DFT results

- CoNiCu (P3m1): LDA net moment 0.71 μB per atom
- RhCo (Fd-3m): rSCAN (remark: doubtful: it includes the strain energy of another functional's geometry) energy relative to the R-3m order 6.353 meV/atom
- RbAuC2N2 (R-3), -1.6% biaxial strain in the (0001) plane: HSE06@PBE computed smallest direct gap 4.132 eV
- ordered Sn0.5Ge0.5Se (P4/nmm): WC computed band gap 0.00 eV
- In2Ga3P2As3 (Imm2): PBE (remark: doubtful: the gap is so narrow that the bands may be crossed or inverted) computed band gap 0.11 eV
- CoNi5Al6 (P2/m), -1.6% biaxial strain in the (001) plane: MACE-MPA-0 (machine-learned potential) energy relative to the unstrained cell 4.665 meV/atom, mean in-plane stress, positive in tension -3.824 GPa
- GaAlAs2 (Cm), +0.8% uniaxial strain along [100]: PBEsol lattice constant a 13.45 Å, lattice constant b 4.021 Å, lattice constant c 6.949 Å, density 4.430 g/cm³, mean distance to the nearest neighbour 2.463 Å, shortest distance from Al to its first shell of neighbours 2.460 Å
- ordered Ga0.8Al0.2P (R3m), -2.25% biaxial strain in the (0001) plane: PET-OMat-S (machine-learned potential) energy relative to the unstrained cell 12.22 meV/atom, mean in-plane stress, positive in tension -4.322 GPa
- rutile TiO2 (P42/mnm): HSE03 computed smallest direct gap 2.969 eV [expt.: smallest direct gap 3.2 eV (rutile)]
- Li3Hg (Fm-3m): PBEsol (remark: doubtful) lattice constant a 6.446 Å, mean distance to the nearest neighbour 2.791 Å [expt.: a = 6.561 Å (BiF3 type (D03))]
- ZnTiRh2 (Fm-3m): r²SCAN+SOC energy of formation -0.86 eV per atom
- KInClBr (Amm2): r²SCAN+rVV10 computed band gap 1.82 eV
- ScPd2In (Fm-3m), on the lattice of ScAg2In: r2SCAN density of states within about 0.2 eV of the Fermi level 0.520 states/eV per atom, mean Fermi velocity 6.652 10⁵ m/s
- Hf2SnGeO8 (P2/m): r2SCAN computed smallest direct gap 2.637 eV
- Sr2GeTe3 (P-3m1): HSE06@PBE computed band gap 1.42 eV
- CdZn3O4 (P-4m2): LDA hole mass (harmonic mean over directions) 0.215 m_e
- LaCuOS (P4/nmm): PBE volume 17.1 Å³ per atom [expt.: volume 17.00 Å³/atom (diffraction)]
- WMo2ReSe8 (Pmm2), +2% biaxial strain in the (010) plane: PBE+D3(BJ) computed band gap 0.00 eV
- ordered In0.25Ga0.75Sb (R3m): r2SCAN volume 30.4 Å³ per atom
- Fe6PtNi (P4/mmm): PBEsol volume 11.8 Å³ per atom
- h-BN, -3% biaxial strain in the (0001) plane: rev-vdW-DF2 volume 8.4 Å³ per atom [expt.: unstrained BN (P63/mmc): volume 9.04 Å³/atom (diffraction)]
- Al3PAsSb (Cm), +4.5% biaxial strain in the (001) plane, other dimensions held: GW (G₀W₀@PBE) computed band gap 1.69 eV
- BeCd4Zn3O8 (Pm): LDA mean distance from the O site to its first shell of neighbours 2.007 Å
- orthorhombic ZnSiN2 (Pna21), at 5 GPa: r2SCAN enthalpy relative to the R3m structure -334.9 meV/atom